According to DFT-PBEsol, CsRbPdSe2 in Imm2 has a cell volume per atom of 30.0 A^3/atom.

According to SevenNet-l3i5 (machine-learned potential), Sr2Pd4As3 in I-4m2 (external pressure of 2 GPa) has a cell volume per atom of 21.0 A^3/atom.

According to DFT-PBEsol, IrCoNi2Al4 in Cm has a cell volume per atom of 12.1 A^3/atom.

At the DFT-PBEsol level, ordered Mg0.5Zn0.5Se0.5Te0.5 in Cc shows a cell volume per atom of 27.2 A^3/atom.

At the DFT-PBEsol level, Mn5S6 in P-31c (remark: not the ground state) shows a cell volume per atom of 13.5 A^3/atom.

According to DFT-PBEsol, MnFe5Ga4 in P4/mmm has a cell volume per atom of 11.6 A^3/atom.

According to optB88-vdW, AuPbSeF in P4/nmm has a cell volume per atom of 20.5 A^3/atom.

At the DFT-PBEsol level, IrAgCu2Al4 in P3m1 shows a cell volume per atom of 14.9 A^3/atom.

According to MACE-MPA-0 (machine-learned potential), SnGa4S7 in Pc (biaxially strained by +2% in the (001) plane) has a cell volume per atom of 25.4 A^3/atom. Measurements on unstrained SnGa4S7 (Pc) find a volume of 22.91 Å³/atom (293 K, diffraction).

According to SevenNet-l3i5 (machine-learned potential), Ba2Cu2Cd2Te5 in P-1 has a cell volume per atom of 32.4 A^3/atom.

According to HSE06+D3, HgO in P3221 (biaxially strained by +1.5% in the (10-10) plane) has a cell volume per atom of 17.6 A^3/atom. In the lab, unstrained HgO (Imm2) shows a volume of 16.13 Å³/atom (diffraction).

According to DFT-PBEsol, YMn2Co2 in I4/mmm (biaxially strained by -0.5% in the (110) plane) (remark: doubtful) has a cell volume per atom of 14.4 A^3/atom.